Computed values

formula	space group	system	experiment	functional	remark	result
Be2CdHgSe4	#82	-	-	r2SCAN meta-GGA	without LO-TO splitting	highest zone-center phonon 487 cm⁻¹
KTl2NbSe4	#121	-	-	DFT (PBEsol)	-	bulk modulus 21 GPa
CuAl4	R-3m	-	-	r2SCAN meta-GGA	-	resistivity times mean free path, ρλ (along c) 8.027 10⁻¹⁶ Ω m²
C2H3AgClN	P21/m	at 4.5 GPa	-	rVV10	without LO-TO splitting	highest zone-center phonon 3046 cm⁻¹
Sn2HfSiO8	#12	-	-	mTASK	-	hole mass (harmonic mean over directions) 1.683 m_e
Zr2SSeTe2	#156	-1% biaxial strain in the (0001) plane	-	rVV10	-	lowest optical phonon at the zone centre (negative if imaginary) 23.79 cm⁻¹
Cu2ZnSiSeSTe2	#8	-	-	HISS	-	theoretical smallest direct gap 1.401 eV
La3Sb2Te	#164	-	-	DFT (PBEsol)	-	phonon-limited resistivity at 300 K 24.1 μΩ cm
Fr2Ag5AuS4	#12	-	-	PET-MAD-S 1.6 (machine-learned potential)	doubtful: it relaxed to a cell whose proportions differ from the given one's by over 8%	shear modulus (Hill average) 7.28 GPa; Young's modulus (Hill average) 18.30 GPa; highest zone-centre vibration of the computed cell 331.0 cm⁻¹; energy of mixing from FrAg3S2 and FrAu3S2 in the P-3m1 structure -5.730 meV/atom; Poisson's ratio (Hill average) 0.256; longitudinal speed of sound in a polycrystal 1.971 km/s
MgIr2Ga	#225	-	-	PET-OMat-S (machine-learned potential)	-	lowest optical phonon at the zone centre (negative if imaginary) 133.7 cm⁻¹
Sr2CuZnN	#123	-	-	MACE-MPA-0 (machine-learned potential)	-	volume 22.5 Å³ per atom
Ag2CdSnS4	#121	-	-	vdW-DF-cx	-	volume 24.3 Å³ per atom
CrRh2	#63	-	-	r2SCAN+rVV10	-	volume 12.8 Å³ per atom
scheelite strontium tungstate	#88	+1.5% uniaxial strain along [110]	-	HSE06 hybrid DFT	-	theoretical smallest direct gap 6.037 eV
CaMg3	P63/mmc	-	-	DFT-LDA	doubtful: it includes the strain energy of another functional's geometry	formation energy -0.06 eV per atom
RuRh3	#65	-	Rh0.75Ru0.25 (alloy, Fm-3m): Debye temperature = 396.9 K (calorimetric, from 1.4 to 4.2 K data, low-temperature specific heat)	PET-MAD-S 1.6 (machine-learned potential)	-	shear modulus (Hill average) 158.2 GPa; Young's modulus (Hill average) 393.1 GPa; Poisson's ratio (Hill average) 0.243; longitudinal speed of sound in a polycrystal 6.098 km/s; transverse speed of sound in a polycrystal 3.555 km/s; elastic Debye temperature 491.9 K
BaPdBi2	#63	-	-	optPBE-vdW	-	formation energy -0.67 eV per atom
CsScSe2	R-3m	-	-	r2SCAN-L	-	formation energy -1.75 eV per atom
Hf2GeN	#194	+2.4% biaxial strain in the (0001) plane, other dimensions held	-	HSE06 hybrid DFT	-	density of states within about 0.2 eV of the Fermi level 0.324 states/eV per atom; energy relative to the unstrained cell 20.08 meV/atom; mean in-plane stress, positive in tension 8.358 GPa
Ti3CoIr2Al6	#65	-	-	HSE06 hybrid DFT	-	density of states within about 0.4 eV of the Fermi level 0.429 states/eV per atom
zinc blende ZnS	#216	-1% uniaxial strain along [001]	unstrained ZnS (F-43m): static permittivity = 8.9 (300 K, oscillator fit to infrared reflectivity)	r2SCAN+D4	-	static dielectric constant 8.4
Pt3Au6ZnHg2	#35	+2% biaxial strain in the (100) plane, other dimensions held	-	DFT (PBEsol)	-	density of states within about 0.4 eV of the Fermi level 0.330 states/eV per atom; energy relative to the unstrained cell 13.09 meV/atom; mean in-plane stress, positive in tension 5.844 GPa
MgZrIrIn	#216	-	-	r2SCAN meta-GGA	-	volume 17.9 Å³ per atom
Ga5PAs4	#119	-1.6% biaxial strain in the (001) plane	-	DFT (PBEsol)	-	lowest optical phonon at the zone centre (negative if imaginary) 59.56 cm⁻¹